Calculations on Pb₄Se₅Sr (I4/m, No. 87) (temperature: 300) with Boltzmann equation in PBEsol yield a mean lattice thermal conductivity at 300 K by the Boltzmann equation in PBEsol of 1.50 W/(m K), a lattice thermal conductivity in its worst direction at 300 K by the Boltzmann equation in PBEsol of 1.37 W/(m K), a ratio of the best direction's lattice thermal conductivity to the worst's at 300 K by the Boltzmann equation in PBEsol of 1.28, a mean width of the phonons, as a share of their frequency, at 300 K by the Boltzmann equation in PBEsol of 5.55 % and a share of the lattice thermal conductivity that is tunnelling between modes at 300 K by the Boltzmann equation in PBEsol of 16.15 %. With Boltzmann equation in PBEsol, we obtain for BeGeP2 (I-42d) (temperature: 300) a mean lattice thermal conductivity at 300 K by the Boltzmann equation in PBEsol of 57.46 W/(m K), a lattice thermal conductivity in its worst direction at 300 K by the Boltzmann equation in PBEsol of 57.15 W/(m K), a ratio of the best direction's lattice thermal conductivity to the worst's at 300 K by the Boltzmann equation in PBEsol of 1.02, a mean width of the phonons, as a share of their frequency, at 300 K by the Boltzmann equation in PBEsol of 0.24 % and a share of the lattice thermal conductivity that is tunnelling between modes at 300 K by the Boltzmann equation in PBEsol of 0.33 %. With Boltzmann equation in PBEsol, we obtain for Cd4Se3S (P-43m) (temperature: 300) a mean lattice thermal conductivity at 300 K by the Boltzmann equation in PBEsol of 6.90 W/(m K), a lattice thermal conductivity in its worst direction at 300 K by the Boltzmann equation in PBEsol of 6.90 W/(m K), a ratio of the best direction's lattice thermal conductivity to the worst's at 300 K by the Boltzmann equation in PBEsol of 1.00, a mean width of the phonons, as a share of their frequency, at 300 K by the Boltzmann equation in PBEsol of 2.49 % and a share of the lattice thermal conductivity that is tunnelling between modes at 300 K by the Boltzmann equation in PBEsol of 1.95 %. Calculations on AgLuMgTe₃ (R3m, No. 160) (temperature: 300) with Boltzmann equation in PBEsol yield a mean lattice thermal conductivity at 300 K by the Boltzmann equation in PBEsol of 1.07 W/(m K), a lattice thermal conductivity in its worst direction at 300 K by the Boltzmann equation in PBEsol of 0.85 W/(m K), a ratio of the best direction's lattice thermal conductivity to the worst's at 300 K by the Boltzmann equation in PBEsol of 1.37, a mean width of the phonons, as a share of their frequency, at 300 K by the Boltzmann equation in PBEsol of 6.83 % and a share of the lattice thermal conductivity that is tunnelling between modes at 300 K by the Boltzmann equation in PBEsol of 9.89 %. Calculations on TaBO4 (I41/amd) (temperature: 300) with Boltzmann equation in PBEsol yield a mean lattice thermal conductivity at 300 K by the Boltzmann equation in PBEsol of 46.18 W/(m K), a lattice thermal conductivity in its worst direction at 300 K by the Boltzmann equation in PBEsol of 43.20 W/(m K), a ratio of the best direction's lattice thermal conductivity to the worst's at 300 K by the Boltzmann equation in PBEsol of 1.21, a mean width of the phonons, as a share of their frequency, at 300 K by the Boltzmann equation in PBEsol of 0.70 % and a share of the lattice thermal conductivity that is tunnelling between modes at 300 K by the Boltzmann equation in PBEsol of 1.00 %. Calculations on Ag₂MgSiTe₄ (I-42m, No. 121) (temperature: 300) with Boltzmann equation in PBEsol yield a mean lattice thermal conductivity at 300 K by the Boltzmann equation in PBEsol of 1.09 W/(m K), a lattice thermal conductivity in its worst direction at 300 K by the Boltzmann equation in PBEsol of 0.85 W/(m K), a ratio of the best direction's lattice thermal conductivity to the worst's at 300 K by the Boltzmann equation in PBEsol of 1.43, a mean width of the phonons, as a share of their frequency, at 300 K by the Boltzmann equation in PBEsol of 3.73 % and a share of the lattice thermal conductivity that is tunnelling between modes at 300 K by the Boltzmann equation in PBEsol of 8.25 %. With Boltzmann equation in PBEsol, we obtain for alpha-AlF3 (R-3c) (temperature: 300, grain: 20) a mean lattice thermal conductivity at 300 K by the Boltzmann equation in PBEsol of 16.60 W/(m K), a lattice thermal conductivity in its worst direction at 300 K by the Boltzmann equation in PBEsol of 15.14 W/(m K), a ratio of the best direction's lattice thermal conductivity to the worst's at 300 K by the Boltzmann equation in PBEsol of 1.29, a mean width of the phonons, as a share of their frequency, at 300 K by the Boltzmann equation in PBEsol of 1.29 %, a share of the lattice thermal conductivity that is tunnelling between modes at 300 K by the Boltzmann equation in PBEsol of 3.55 % and a mean lattice thermal conductivity in grains of 20 nm at 300 K by the Boltzmann equation in PBEsol of 10.54 W/(m K). Experiment gives AlF3 (phase not stated) a thermal conductivity of 0.31 W/(m K) (cross-plane, 0.194-0.544 um film on sapphire). Calculations on GeNiZr half-Heusler (temperature: 300) with Boltzmann equation in PBEsol yield a mean lattice thermal conductivity at 300 K by the Boltzmann equation in PBEsol of 20.93 W/(m K), a lattice thermal conductivity in its worst direction at 300 K by the Boltzmann equation in PBEsol of 20.93 W/(m K), a ratio of the best direction's lattice thermal conductivity to the worst's at 300 K by the Boltzmann equation in PBEsol of 1.00, a mean width of the phonons, as a share of their frequency, at 300 K by the Boltzmann equation in PBEsol of 0.51 % and a share of the lattice thermal conductivity that is tunnelling between modes at 300 K by the Boltzmann equation in PBEsol of 0.43 %. With Boltzmann equation in PBEsol, we obtain for Ge₂O₆Ti (P4₂/mnm, No. 136) (temperature: 300, grain: 20) a mean lattice thermal conductivity at 300 K by the Boltzmann equation in PBEsol of 15.15 W/(m K), a lattice thermal conductivity in its worst direction at 300 K by the Boltzmann equation in PBEsol of 13.74 W/(m K), a ratio of the best direction's lattice thermal conductivity to the worst's at 300 K by the Boltzmann equation in PBEsol of 1.31, a mean width of the phonons, as a share of their frequency, at 300 K by the Boltzmann equation in PBEsol of 1.89 %, a share of the lattice thermal conductivity that is tunnelling between modes at 300 K by the Boltzmann equation in PBEsol of 5.22 % and a mean lattice thermal conductivity in grains of 20 nm at 300 K by the Boltzmann equation in PBEsol of 6.28 W/(m K). With Boltzmann equation in PBEsol, we obtain for MgSnN2 (P-4m2) (temperature: 300) a mean lattice thermal conductivity at 300 K by the Boltzmann equation in PBEsol of 74.01 W/(m K), a lattice thermal conductivity in its worst direction at 300 K by the Boltzmann equation in PBEsol of 49.89 W/(m K), a ratio of the best direction's lattice thermal conductivity to the worst's at 300 K by the Boltzmann equation in PBEsol of 1.73, a mean width of the phonons, as a share of their frequency, at 300 K by the Boltzmann equation in PBEsol of 0.33 % and a share of the lattice thermal conductivity that is tunnelling between modes at 300 K by the Boltzmann equation in PBEsol of 0.09 %. Calculations on ordered Mg₀.₅Zn₀.₅O (P-4m2, No. 115) (temperature: 300) with Boltzmann equation in PBEsol yield a mean lattice thermal conductivity at 300 K by the Boltzmann equation in PBEsol of 38.87 W/(m K), a lattice thermal conductivity in its worst direction at 300 K by the Boltzmann equation in PBEsol of 30.68 W/(m K), a ratio of the best direction's lattice thermal conductivity to the worst's at 300 K by the Boltzmann equation in PBEsol of 1.40, a mean width of the phonons, as a share of their frequency, at 300 K by the Boltzmann equation in PBEsol of 0.90 % and a share of the lattice thermal conductivity that is tunnelling between modes at 300 K by the Boltzmann equation in PBEsol of 0.36 %. With Boltzmann equation in PBEsol, we obtain for rutile GeO₂ (P4₂/mnm, No. 136) (temperature: 300, grain: 20) a mean lattice thermal conductivity at 300 K by the Boltzmann equation in PBEsol of 41.09 W/(m K), a lattice thermal conductivity in its worst direction at 300 K by the Boltzmann equation in PBEsol of 33.99 W/(m K), a ratio of the best direction's lattice thermal conductivity to the worst's at 300 K by the Boltzmann equation in PBEsol of 1.63, a mean width of the phonons, as a share of their frequency, at 300 K by the Boltzmann equation in PBEsol of 0.91 %, a share of the lattice thermal conductivity that is tunnelling between modes at 300 K by the Boltzmann equation in PBEsol of 0.60 % and a mean lattice thermal conductivity in grains of 20 nm at 300 K by the Boltzmann equation in PBEsol of 13.32 W/(m K). In experiments on GeO2 (P42/mnm), the thermal conductivity is 52.9 W/(m K) (film, 1100 nm, along c, 300 K, time-domain thermoreflectance). With Boltzmann equation in PBEsol, we obtain for Al₆Ba₄O₁₃ (I-43m, No. 217) (temperature: 300) a mean lattice thermal conductivity at 300 K by the Boltzmann equation in PBEsol of 1.32 W/(m K), a lattice thermal conductivity in its worst direction at 300 K by the Boltzmann equation in PBEsol of 1.32 W/(m K), a ratio of the best direction's lattice thermal conductivity to the worst's at 300 K by the Boltzmann equation in PBEsol of 1.00, a mean width of the phonons, as a share of their frequency, at 300 K by the Boltzmann equation in PBEsol of 5.72 % and a share of the lattice thermal conductivity that is tunnelling between modes at 300 K by the Boltzmann equation in PBEsol of 41.60 %. Calculations on Sn3GeTe4 (R3m) (temperature: 300) with Boltzmann equation in PBEsol yield a mean lattice thermal conductivity at 300 K by the Boltzmann equation in PBEsol of 1.81 W/(m K), a lattice thermal conductivity in its worst direction at 300 K by the Boltzmann equation in PBEsol of 1.78 W/(m K), a ratio of the best direction's lattice thermal conductivity to the worst's at 300 K by the Boltzmann equation in PBEsol of 1.02, a mean width of the phonons, as a share of their frequency, at 300 K by the Boltzmann equation in PBEsol of 4.26 % and a share of the lattice thermal conductivity that is tunnelling between modes at 300 K by the Boltzmann equation in PBEsol of 23.74 %. Calculations on Hg₃Sb₄Sr₃ (I-43d, No. 220) (temperature: 300) with Boltzmann equation in PBEsol yield a mean lattice thermal conductivity at 300 K by the Boltzmann equation in PBEsol of 0.69 W/(m K), a lattice thermal conductivity in its worst direction at 300 K by the Boltzmann equation in PBEsol of 0.69 W/(m K), a ratio of the best direction's lattice thermal conductivity to the worst's at 300 K by the Boltzmann equation in PBEsol of 1.00, a mean width of the phonons, as a share of their frequency, at 300 K by the Boltzmann equation in PBEsol of 3.39 % and a share of the lattice thermal conductivity that is tunnelling between modes at 300 K by the Boltzmann equation in PBEsol of 17.18 %. Calculations on AlGaRb₂Sn₄ (Cc, No. 9) (temperature: 300) with Boltzmann equation in PBEsol yield a mean lattice thermal conductivity at 300 K by the Boltzmann equation in PBEsol of 0.50 W/(m K), a lattice thermal conductivity in its worst direction at 300 K by the Boltzmann equation in PBEsol of 0.35 W/(m K), a ratio of the best direction's lattice thermal conductivity to the worst's at 300 K by the Boltzmann equation in PBEsol of 1.67, a mean width of the phonons, as a share of their frequency, at 300 K by the Boltzmann equation in PBEsol of 4.69 % and a share of the lattice thermal conductivity that is tunnelling between modes at 300 K by the Boltzmann equation in PBEsol of 28.44 %.